{"formula": "rhombohedral LaAlO3", "sg": "R-3c", "xc": "PBE", "theoretical density [g cm⁻³]": 6.373, "mean nearest-neighbour distance [Å]": 2.036, "lattice parameter a [Å]": 5.411, "c-axis lattice parameter [Å]": 13.19, "minimum distance from Al to any other atom [Å]": 1.922, "experimental value": "density 6.532 g/cm³ (perovskite, from unit-cell volume), a = 3.791 Å (perovskite, 298 K, pseudo-cubic)"}
{"formula": "NbMoSe3Te", "sg": "P3m1", "case": "-1.6% biaxial strain in the (0001) plane", "xc": "LDA", "volume per atom [A^3/atom]": 21.0}
{"formula": "HfMoSe₅", "sg": "I4mm", "xc": "r2SCAN", "average DOS within approximately ±0.2 eV of the Fermi level [states/eV per atom]": 0.595}
{"formula": "PbGeCSi", "sg": "P3m1", "case": "biaxially strained by -3.6% in the (0001) plane", "xc": "B3PW91", "remark": "doubtful: the step to a band edge, which was taken from another method's bands, may not hold here", "computed smallest direct gap [eV]": 0.372}
{"formula": "HfZr2NbO8", "sg": "Pmm2", "xc": "SevenNet-l3i5 (machine-learned potential)", "lowest optical-branch frequency at the BZ center (negative for an imaginary mode) [cm-1]": -48.79}
{"formula": "Ge₂As₂S₂Te₃", "sg": "Cm", "xc": "r2SCAN", "formation energy [eV/atom]": -0.01}
{"formula": "ScGe₂SbTe₅", "sg": "P3m1", "xc": "HSE06", "computed band gap [eV]": 0.65}
{"formula": "Fe₄PtNi₃", "sg": "P4/mmm", "case": "strained +2.25% in shear between [001] and [110]", "xc": "EAM (force field)", "strain-induced change in total energy [meV/atom]": 1.753, "σ_shear [GPa]": 2.171}
{"formula": "Cu₂GaInO₄", "sg": "P3̄m1", "xc": "HSE06+D3(BJ)-ATM", "computed smallest direct gap [eV]": 2.984}
{"formula": "ZrTiSe4", "sg": "I-4m2", "xc": "MS2", "computed band gap [eV]": 0.00}
{"formula": "WTi2ReS8", "sg": "P-6m2", "case": "+1.6% biaxial strain in the (0001) plane, other dimensions held", "xc": "PBE", "computed band gap [eV]": 0.00}
{"formula": "CsCl-type TiRu", "xc": "r2SCAN+rVV10", "average DOS within approximately ±0.2 eV of the Fermi level [states/eV per atom]": 0.231, "average electron speed at the Fermi level [10⁵ m/s]": 7.029, "G_Hill [GPa]": 123.0, "aggregate Young's modulus Y (VRH) [GPa]": 315.0, "C11 [GPa]": 472.5, "C12 [GPa]": 122.9}
{"formula": "HoOs₂Sn₂", "sg": "I4/mmm", "xc": "PBE", "average DOS within approximately ±0.2 eV of the Fermi level [states/eV per atom]": 4.240, "spin polarization P close to the Fermi level [%]": -81.29, "maximum local spin moment [μB]": 3.521}
{"formula": "WAs₂O₇", "sg": "P2₁/c", "case": "biaxially strained by +2.4% in the (010) plane", "xc": "LDA", "lattice parameter a [Å]": 7.316, "b [Å]": 7.165, "c-axis lattice parameter [Å]": 10.67, "theoretical density [g cm⁻³]": 5.333, "mean nearest-neighbour distance [Å]": 1.742, "shortest As–X distance (X in the first shell) [Å]": 1.706}
{"formula": "In₂Ga₂Se₃Te", "sg": "P3m1", "case": "biaxially strained by -4.5% in the (0001) plane", "xc": "PBE+D3", "strain-induced change in total energy [meV/atom]": 30.93, "average of the two in-plane principal stresses (tension taken as positive) [GPa]": -4.154}
{"formula": "Zn4S2SeTe", "sg": "P3m1", "xc": "r2SCAN", "computed band gap [eV]": 0.81}
{"formula": "NbAs", "sg": "I41md", "case": "-1.2% biaxial strain in the (001) plane", "xc": "CHGNet 0.3.0 (machine-learned potential)", "strain-induced change in total energy [meV/atom]": 2.661, "average of the two in-plane principal stresses (tension taken as positive) [GPa]": -1.896}
{"formula": "SnSi₂Ge₃", "sg": "C222", "case": "biaxially strained by -1% in the (001) plane", "xc": "PBEsol", "computed band gap [eV]": 0.19}
{"formula": "ZnSnI4", "case": "sheet", "xc": "HSE06", "computed band gap [eV]": 2.37}
{"formula": "TiSiO₄", "sg": "C2", "case": "(001) in-plane biaxial strain of +2%, no out-of-plane cell relaxation", "xc": "PBEsol", "mean nearest-neighbour distance [Å]": 1.684, "shortest O–X distance (X in the first shell) [Å]": 1.627, "longest O–neighbour distance in the first coordination sphere [Å]": 1.825}
{"formula": "FeRu", "sg": "P4/nmm", "case": "+3% biaxial strain in the (001) plane", "xc": "MACE-MPA-0 (machine-learned potential)", "volume per atom [A^3/atom]": 13.0}
{"formula": "AlTaO4", "sg": "C2/c", "xc": "PBEsol", "volume per atom [A^3/atom]": 9.4, "experimental value": "AlTaO4 (C2/m): volume 11.73 Å³/atom (diffraction)"}
{"formula": "Ge₅Si₃", "sg": "P3m1", "case": "+2.4% [11̄00] uniaxial strain", "xc": "Tersoff (force field)", "strain-induced change in total energy [meV/atom]": 5.491, "axial stress under uniaxial loading (tensile positive) [GPa]": 3.399}
{"formula": "TiTaCu2", "sg": "Pmm2", "xc": "EAM (force field)", "remark": "doubtful: it relaxed to a cell whose proportions differ from the given one's by over 8%", "volume per atom [A^3/atom]": 14.8}
{"formula": "WMoSe₃Te", "sg": "P3m1", "case": "-0.75% [112̄0] uniaxial strain", "xc": "GLLB-SC", "mh* (harmonic average over directions) [m_0]": 1.258}
{"formula": "RuPtGeSi", "sg": "P4mm", "xc": "PBE", "volume per atom [A^3/atom]": 14.6}
{"formula": "In₂PAs", "sg": "P3m1", "case": "-0.5% [0001] uniaxial strain", "xc": "LDA", "lowest optical-branch frequency at the BZ center (negative for an imaginary mode) [cm-1]": 43.08}
{"formula": "Ba₂SrZr₂SnO₉", "sg": "P3m1", "xc": "MACE-MPA-0 (machine-learned potential)", "volume per atom [A^3/atom]": 14.9}
{"formula": "LaGeGa", "sg": "I4̄m2", "case": "with the lattice vectors of LaGeSi", "xc": "LDA", "average DOS within approximately ±0.2 eV of the Fermi level [states/eV per atom]": 0.351}
{"formula": "cubic perovskite RbPbBr₃", "xc": "PBEsol", "computed smallest direct gap [eV]": 1.451}
{"formula": "PbHgZnS₃", "sg": "P3m1", "xc": "PBE0@PBE", "computed smallest direct gap [eV]": 2.323}
{"formula": "Ga₂AlPAs₂", "sg": "I4̄m2", "case": "+1.5% [100] uniaxial strain", "xc": "PBEsol", "volume per atom [A^3/atom]": 22.0}